Simulation summary

Formula  Symmetry  Case  Theory  Remark  Average volume per atom [Å3/atom]  observed
AlSb2O4Br  #123  -  r2SCAN  -  14.5  -
antiperovskite PbSr3O  -  -  AM05  -  27.0  volume = 27.32 Å³/atom (diffraction)
CoMgO2  #123  -  MACE-MPA-0 (machine-learned potential)  not the ground state  10.0  -
Al2GaBP4  #160  (0001) plane strained biaxially by +2.4%  GFN1-xTB (tight binding)  -  20.1  -
InScN2  #160  -  LDA  -  14.6  -
BiTlMg  #216  -  WC  -  30.1  -
Cu2Ti3Hf  #99  -  PET-OMat-S (machine-learned potential)  -  16.2  -
CaCu2SiS4  I-42m  -  PET-MAD-S 1.6 (machine-learned potential)  -  19.4  -
Ga5PAs4  I-4m2  -  AM05  -  22.2  -
Li5PS  #123  -  rev-vdW-DF2  -  14.1  -
GaNiO3  #194  (11-20) plane strained biaxially by -1%  r2SCAN  -  9.8  -
AgYCaSrSe4  #10  -  PBEsol  -  25.3  -
CuScMg  #189  -  r2SCAN  -  18.6  -
LuScTe2BrCl  Pmm2  +1.5% biaxial strain in the (001) plane  PET-OMAD-S+D3(BJ) (machine-learned potential)  -  29.0  -
Rb4AuBr3  Cmmm  -  PBEsol  -  40.3  -
3R-MoS2  -  uniaxial strain ∥ [0001]: +3%  r2SCAN+D3(BJ)  -  18.3  unstrained MoS2 (R3m): volume = 17.73 Å³/atom (diffraction)
CdScRbF6  #149  -  HSE06  -  19.2  -
Ga2VTi3N2  #156  -  SG4  -  12.3  -
Al3PdCa2  #166  -  MACE-MPA-0 (machine-learned potential)  -  20.4  -
Al2Ga2AsP3  #156  -  BLYP  -  22.5  -
Al4Co4TiTa  #65  -  HISS  -  14.0  -
NiAs-type SnCu  P63/mmc  -  optB88-vdW  -  19.6  volume = 19.33 Å³/atom (diffraction)
SnAlAuS4  #82  -  optB86b-vdW  -  23.2  -
VMoS2Se2  #156  at 4 GPa  r2SCAN+D3(BJ)  -  17.7  -